Calculated properties

crystal & symmetry & case & theory & result & measured \\
\hline
tetragonal CoRuAl2 & #123 & under uniaxial strain of +1.5% in the [001] direction & r2SCAN meta-GGA & density of states within about 0.2 eV of the Fermi level 0.448 states/eV per atom; mean Fermi velocity 4.744 10⁵ m/s & - \\
orthorhombic Fe3Ga3N4Cl4 & #44 & - & GGA-PBEsol & density of states within about 0.4 eV of the Fermi level 0.482 states/eV per atom; spin polarisation near the Fermi level -20.76 %; largest spin moment on one atom 3.340 μB & - \\
hexagonal SiO2 (silica) & #180 & under uniaxial strain of -1.5% in the [1-100] direction & GGA-PBEsol & volume 13.8 Å³ per atom & unstrained SiO2 (P6222): volume 13.23 Å³/atom (diffraction) \\
tetragonal ScYAl2N4 & #123 & cell parameters taken from ScInAl2N4 & r2SCAN meta-GGA & calculated smallest direct gap 0.708 eV & - \\
NaScSn2O6 & I-42m & - & PW91 & calculated smallest direct gap 1.339 eV & - \\
orthorhombic PAsO4 & #62 & -3% equibiaxial strain in (100), other strain components zero & HSE06@PBE & calculated band gap 6.44 eV & - \\
orthorhombic MnFe2 & #69 & under biaxial strain of +0.8% in the (010) plane & MEAM (force field) & energy relative to the unstrained cell 1.356 meV/atom; mean in-plane stress, positive in tension 2.248 GPa & - \\
15R-zinc sulfide & #160 & under uniaxial strain of -3.6% in the [11-20] direction, other dimensions fixed & mBJ & hole mass (harmonic mean over directions) 0.631 m_e & unstrained ZnS (phase not stated): hole mass 0.58 m_e \\
gahnite (zinc aluminate) & - & -2.4% equibiaxial strain in (001), other strain components zero & HSE06@PBE & calculated band gap 6.11 eV & - \\
cubic BaSrHfTiO6 & #216 & - & r2SCAN meta-GGA & volume 13.3 Å³ per atom & - \\
w-boron nitride & #186 & - & r2SCAN+D4 & calculated smallest direct gap 9.025 eV & BN (hexagonal (h-BN), P63/mmc): smallest direct gap 6.45 eV (film, doped, 300 K, photocurrent excitation spectroscopy) \\
TiMoN & P3m1 & - & DFT-LDA & density of states within about 0.2 eV of the Fermi level 0.398 states/eV per atom; mean Fermi velocity 5.034 10⁵ m/s & - \\
TaNbC2 & P-6m2 & +1.2% biaxial strain in the (10-10) plane & PET-OMAD-S (machine-learned potential) & volume 11.4 Å³ per atom & - \\
Ca3VCAs2 & P-6m2 & - & GGA-PBEsol & volume 21.6 Å³ per atom & - \\
TiSn2S3Se3 & - & two-dimensional (2D) nanosheet, uniaxial strain of +1% parallel to the shortest primitive vector & PET-MAD-S 1.6+D3(BJ) (machine-learned potential) & energy relative to the unstrained cell 0.804 meV/atom; uniaxial stress, positive in tension 0.634 N/m & - \\
orthorhombic In4GaP2As3 & #44 & under biaxial strain of +3% in the (100) plane & GGA-PBE & longest distance from In to its first shell of neighbours 2.715 Å; strain normal to the (100) plane -1.638 % & - \\
Pb3HgS4 & R-3m & - & GGA-PBEsol & hole mass (harmonic mean over directions) 0.516 m_e & - \\
15R-silicon carbide & #160 & - & DFT-LDA & energy of formation -0.28 eV per atom & formation enthalpy -65.6 kJ/mol (15R, 298 K) \\
Ga2TeSe & - & two-dimensional (2D) nanosheet, uniaxial strain of +1% parallel to the shortest primitive vector & GGA-PBE & lowest optical phonon at the zone centre (negative if imaginary) 49.75 cm⁻¹ & - \\
alpha-cesium tin bromide & - & - & GGA-PBE & calculated band gap 0.68 eV & - \\
rhombohedral In2NAs & #160 & -3% equibiaxial strain in (0001), other strain components zero & GGA-PBE & density of states within about 0.2 eV of the Fermi level 0.196 states/eV per atom; mean Fermi velocity 3.847 10⁵ m/s; energy relative to the unstrained cell 20.12 meV/atom; mean in-plane stress, positive in tension -5.168 GPa & - \\
Hg-1223 (HgBa2Ca2Cu3O8) & - & under uniaxial strain of +2.4% in the [100] direction & GGA-PBEsol & calculated band gap 0.00 eV & - \\
monoclinic HfZrCl8 & #3 & - & DFT-LDA & volume 24.3 Å³ per atom & - \\
trigonal ZrWMo2N4 & #164 & under biaxial strain of -2.4% in the (0001) plane & GGA-PBE & strain normal to the (0001) plane 1.304 % & - \\